First-principles data

Formula; Space group; Functional; Result; measured
Sb(NH3)Cl5; Cm; HSE06; calculated least direct gap 4.04 eV; -
Li2SiTeO6; No. 146; r²SCAN; calculated least direct gap 4.59 eV; -
ordered CsIn0.5Ga0.5Te2; No. 121; r²SCAN; calculated least direct gap 1.81 eV; -
AlSi2P5; No. 59; HSE06; calculated least direct gap 0.63 eV; -
CaPbLu2O5; P21/m; r²SCAN; calculated least direct gap 3.42 eV; -
FeF3; No. 140; r2SCAN+U; calculated least direct gap 4.26 eV; -
Cs2TlCl3; No. 164; HSE06; calculated least direct gap 5.14 eV; -
NaBePO4; No. 82; r²SCAN; calculated least direct gap 6.85 eV; -
BaS2O7; Imm2; HSE06; "calculated least direct gap 6.97 eV; density 2.94 g/cm³; energy above competing phases 90 meV/atom"; -
HgBeSiS4; No. 82; HSE06; calculated least direct gap 3.13 eV; -
Li3BN2; No. 122; HSE06; calculated least direct gap 4.56 eV; -
AgAlS2; P3m1; HSE06; calculated least direct gap 2.95 eV; AgAlS2 (I-42d): band gap = 3.13 eV (single crystal, room-temperature gap)
Mo3Se4S2; Cmcm; HSE06; calculated least direct gap 1.63 eV; -
LiNbO3; No. 46; HSE06; calculated least direct gap 3.48 eV; LiNbO3 (R3c): smallest direct gap = 4.3 eV (single crystal, 298 K, direct transition)
Sr3MgNb2O9; No. 164; HSE06; calculated least direct gap 4.49 eV; -
Ta2O5; No. 12; HSE06; calculated least direct gap 4.64 eV; Ta2O5 (Amm2): band gap = 4.0 eV (powder, diffuse reflectance)
ordered TiSe0.5S1.5; No. 164; HSE06; calculated least direct gap 0.40 eV; -
CsB2F7; No. 11; r2SCAN0; "calculated least direct gap 11.46 eV; density 2.77 g/cm³; energy above competing phases -6 meV/atom"; -
Tl3BO3; No. 176; HSE06; "calculated least direct gap 2.10 eV; density 7.69 g/cm³; energy above competing phases -45 meV/atom"; -
CuBO2 delafossite; -; HSE06; calculated least direct gap 3.28 eV; -
alpha-NaMnO2; No. 12; PBE0; "calculated least direct gap 4.63 eV; density 4.23 g/cm³"; NaMnO2 (β, Pmmn): density = 4.2 g/cm³
KHg2TiF6; P-1; r2SCAN+U; calculated least direct gap 1.80 eV; -
KLaW2O8; I-4; HSE06; calculated least direct gap 5.72 eV; -
LiOH·2H2O; No. 1; r2SCAN+rVV10; calculated least direct gap 5.67 eV; -
natisite-type Li2TiSiO5; -; HSE06; "calculated least direct gap 5.65 eV; density 3.10 g/cm³; energy above competing phases -12 meV/atom"; -
PSF3; No. 14; r2SCAN+D4; calculated least direct gap 5.33 eV; -
Tl3NbS4; No. 217; r2SCANh; "calculated least direct gap 3.33 eV; calculated band gap with spin-orbit coupling 2.76 eV; density 6.00 g/cm³; energy above competing phases -55 meV/atom"; optical gap = 2.5 eV (optical transmittance edge)
ZnBe2N2; R-3m; HSE06; "calculated least direct gap 2.88 eV; density 4.17 g/cm³"; -
CsAgCd2P2; No. 12; HSE06; calculated least direct gap 0.71 eV; -
K3MnInCl6; No. 166; r2SCAN+U+rVV10; calculated least direct gap 3.99 eV; -
Zn2GeTe4; No. 82; HSEsol; "calculated least direct gap 1.19 eV; calculated band gap with spin-orbit coupling 0.65 eV; density 5.81 g/cm³; energy above competing phases 18 meV/atom"; -
CaHSBr; P63mc; HSE06; calculated least direct gap 5.34 eV; -